Computed values

barium hafnium oxide BaHfO₂ [R3m] / MACE-MPA-0 (machine-learned potential) (remark: without LO-TO splitting) / top zone-centre optical mode: 569 cm^-1
CdZnSSe [P3m1], +2% biaxial strain in the (0001) plane / PBE / a-axis length: 4.202 angstrom / unit-cell edge length c: 6.666 angstrom / calculated density: 4.705 g/cm^3 / mean nearest-neighbour (NN) spacing: 2.458 angstrom / shortest S–neighbor distance in the first coordination shell: 2.359 angstrom / largest S–ligand distance in the first coordination shell: 2.572 angstrom
Ti2Ni [Fd-3m], +2.4% uniaxial strain along [001], other dimensions held / PBEsol / calculated bandgap energy: 0.00 eV
Nb2ZrN3 [P-3m1] / LDA / mean density of states in a window of roughly ±0.4 eV centred on EF: 0.302 states/eV per atom
AsPS₃ [C2/m], in the unit cell of AsPSe₃ / optB88-vdW / calculated bandgap energy: 0.41 eV
D023 titanium trialuminide / r2SCAN / average volume per atom: 15.5 Å3/atom
In2Ga3AlP6 [Cm] / GFN1-xTB (tight binding) / G_Hill: 22.25 GPa / VRH Young's modulus: 59.55 GPa / ν_VRH: 0.338 / longitudinal wave speed cL in a polycrystal: 4.615 km/s / shear sound speed (polycrystalline): 2.283 km/s / θD^el: 276.0 K
Sr₂OCl₂ [Cmmm] / r2SCAN / calculated bandgap energy: 3.88 eV
orthorhombic magnesium germanium nitride, +1.5% [001] uniaxial strain, lateral dimensions fixed / PBEsol / calculated bandgap energy: 2.71 eV [measured: MgGeN2 (Pna21): band gap = 4.28 eV (film, optical transmittance)]
tin cadmium sulfide SnCdS₂ [Cm], in the unit cell of SnZnS₂ / HSE06@PBE / calculated bandgap energy: 1.42 eV
Ta₂CN [P-6m2], under uniaxial strain of +1.2% in the [0001] direction / PBE / average volume per atom: 11.3 Å3/atom
lithium thallium vanadium fluoride LiTl₂VF₆ [C2/c] / PBE+U / a-axis length: 9.918 angstrom / b-axis lattice constant: 6.460 angstrom / unit-cell edge length c: 9.919 angstrom / angle between the a and c axes of the conventional cell: 103.0 deg